DFT results

crystal; space group; system; measured; theory; remark; result
PbSi3CGe3; Cm; -; -; PET-MAD-S 1.6 (machine-learned potential); -; cell volume per atom 19.9 Å³/atom
MoReS4; R3m; at a pressure of 4.5 GPa; -; r2SCAN+rVV10; -; average DOS within approximately ±0.2 eV of the Fermi level 0.543 states/eV per atom
SnS2; -; two-dimensional crystal; -; WC; -; EA 5.22 eV
Pb2ZrTiO6; Fm-3m; at a pressure of 7.5 GPa; -; MACE-MPA-0 (machine-learned potential); -; cell volume per atom 13.1 Å³/atom
NaSr2NbS6; Fm-3m; -; -; DFT (PBEsol); -; cell volume per atom 23.4 Å³/atom
GeCO4; Cc; -; -; DFT (PBEsol); -; calculated band-gap energy 4.25 eV
Ti6GaAl5; C2/m; -; -; PET-OMAD-S (machine-learned potential); -; enthalpy of formation -0.43 eV per atom
Ga3P2As; Imm2; -; -; DFT (PBEsol); -; "longitudinal acoustic velocity (polycrystalline average) 5.646 km s⁻¹; polycrystalline transverse sound velocity 3.297 km s⁻¹; Θ_D (elastic) 395.2 K"
PbWO4; I41/amd; -; -; DFT (PBE); -; "harmonic mean of the directional hole effective masses 0.815 m_0; G_VRH 16.83 GPa; Hill-averaged Young's modulus 46.20 GPa; C11 98.20 GPa; C12 25.18 GPa"
Ni; Fm-3m; -; a = 3.524 Å (fcc); DFT (PBE); -; "mean nearest-neighbor separation 2.488 Å; lattice parameter a 3.519 Å; avg. NN distance at the Ni site (12 neighbors) 2.488 Å"
Fe; Im-3m; -1.6% biaxial strain in the (001) plane; -; EAM (force field); -; "ΔE vs. the undeformed cell 4.036 meV per atom; average in-plane normal stress (+ tensile, − compressive) -3.465 GPa"
TaVN2; P-6; at a pressure of 3 GPa; -; PET-OMAD-S (machine-learned potential); -; cell volume per atom 10.1 Å³/atom
cubic CaHfO3; -; at a pressure of 8 GPa; -; DFT (PBE); -; calculated lowest direct band-gap energy E_dir 4.000 eV
Co3Ni3Cd2C2; P4mm; +1.5% biaxial strain in the (110) plane; -; DFT (LDA); doubtful; "ΔE vs. the undeformed cell 5.827 meV per atom; average in-plane normal stress (+ tensile, − compressive) 5.603 GPa"
V2CN; P4/mmm; ε_biax = -2.4% in the (110) plane; -; PBE+D2; -; calculated band-gap energy 0.00 eV
Ta3VO10; Pm; -; -; MACE-MPA-0 (machine-learned potential); without LO-TO splitting; highest Γ-point phonon frequency 897 cm⁻¹
NbWV2S8; P-6m2; spins alternating (0001) planes; -; DFT (LDA); doubtful: it includes the strain energy of another functional's geometry; energy relative to the solution obtained from ferromagnetic initial spins 0.01 meV per V atom
Ge2Ga2Te5; P-3m1; +0.8% biaxial strain in the (0001) plane; -; rev-vdW-DF2; doubtful; "average DOS within approximately ±0.2 eV of the Fermi level 0.393 states/eV per atom; ΔE vs. the undeformed cell 0.904 meV per atom"
LuMn2O4; I41/a; -; -; PBE+U; -; cell volume per atom 11.1 Å³/atom
WTiS2Se2; P3m1; at 3 GPa; -; GFN1-xTB (tight binding); -; average DOS within approximately ±0.2 eV of the Fermi level 0.569 states/eV per atom
InBAsSb; R3m; at 1 GPa; -; DFT (PBEsol); -; average DOS within approximately ±0.2 eV of the Fermi level 0.344 states/eV per atom
stishovite (SiO2); P42/mnm; at 5 GPa; SiO2 (P42/mnm) at ambient pressure: highest zone-centre phonon = 966.2 cm⁻¹ (Raman); DFT (PBE); without LO-TO splitting; highest Γ-point phonon frequency 926 cm⁻¹
Hf4CoIr3Sb4; P-43m; +3% strain along [111], no Poisson relaxation; -; DFT (PBEsol); -; "harmonic mean of the directional hole effective masses 0.318 m_0; ΔE vs. the undeformed cell 14.12 meV per atom; applied uniaxial stress (σ > 0 for tension) 7.433 GPa"
HfZr3O8; Pmm2; -; -; DFT (PBE); -; enthalpy of formation -3.39 eV per atom